AlO4V (No. 82) by evGW0 -> calculated band gap 7.29 eV
La7Lu (No. 225) by DFT (r2SCAN) -> calculated band gap 0.00 eV
O4ReTl (No. 4) by DFT (r2SCAN) -> calculated band gap 3.94 eV
GaSeSi (No. 166) by HSE06+D3 -> calculated band gap 1.54 eV
RhSb3 (No. 204) by DFT (r2SCAN) -> calculated band gap 0.00 eV
CsO10Pb2Ta3 (No. 38) by hybrid DFT (HSE06) -> calculated band gap 3.58 eV
BrCsF (No. 123) by rev-vdW-DF2 -> calculated band gap 0.00 eV
AlRu2Sc (No. 123) by DFT (r2SCAN) -> calculated band gap 0.00 eV
Bi2LaLi3 (No. 164) by hybrid DFT (HSE06) -> calculated band gap 0.33 eV
Na4Pt3 (No. 123) by DFT (r2SCAN) -> calculated band gap 0.00 eV
AlPS4 (No. 112) by DFT (r2SCAN) -> calculated band gap 2.22 eV
CaO4Rh2 (No. 59) by GW (G0W0@r2SCAN) -> calculated band gap 2.69 eV
GeN3Ta (No. 12) by hybrid DFT (HSE06) -> calculated band gap 1.69 eV
CeNbO4 (C2/c) by hybrid DFT (HSE06) -> calculated band gap 2.84 eV; vs lab value: band gap = 3.25 eV (monoclinic fergusonite, powder, 300 K, diffuse reflectance)
cubic Sc2O3 (Ia-3) by hybrid DFT (HSE06) -> calculated band gap 5.70 eV; vs lab value: band gap = 5.7 eV
IO3Rb (No. 160) by hybrid DFT (HSE06) -> calculated band gap 3.97 eV; vs lab value: band gap = 4.0 eV (powder)
LiNbRhTl (F-43m) by hybrid DFT (HSE06) -> calculated band gap 1.29 eV
Cl2MgTl2 (No. 166) by rev-vdW-DF2 -> calculated band gap 0.00 eV
Ca7Mg5O24Te4 (No. 146) by an optimally tuned hybrid with spin-orbit coupling -> calculated band gap 5.81 eV
Rb4PtZnO2 (C2/m) by hybrid DFT (HSE06) -> calculated band gap 1.43 eV
HgICl (Cm) by rev-vdW-DF2 -> calculated band gap 1.82 eV
α-HfIN by r2SCAN+D4 -> calculated band gap 2.08 eV
1T-LiTiS2 (P-3m1) by r2SCAN+rVV10 -> calculated band gap 0.00 eV
BaGeP2S6 (P21) by hybrid DFT (HSE06) -> calculated band gap 3.43 eV